Simulation summary

- InKO2 (space group R-3m): HSE06+D3 magnetic moment 0.00 μB per atom
- Ta2CoZn2O8 (space group C2/c): DFT-r2SCAN (remark: the magnetic order is undecided) magnetic moment 0.23 μB per atom
- V5B6 (space group Cmmm): DFT-r2SCAN magnetic moment 0.00 μB per atom
- Ge5Te6 (space group C2/m): r2SCAN+D4 magnetic moment 0.00 μB per atom
- In5AuSe4S4 (space group P-42m): r2SCAN+rVV10 magnetic moment 0.00 μB per atom
- Ga2Co3La (space group P6/mmm): DFT-r2SCAN magnetic moment 0.00 μB per atom
- thiospinel manganese thiochromite: DFT-r2SCAN magnetic moment 0.86 μB per atom; vs lab value: saturation moment per atom 0.1857 μB (powder, 4.2 K, magnetisation)
- PdCa3 (space group Pnma): DFT-r2SCAN magnetic moment 0.00 μB per atom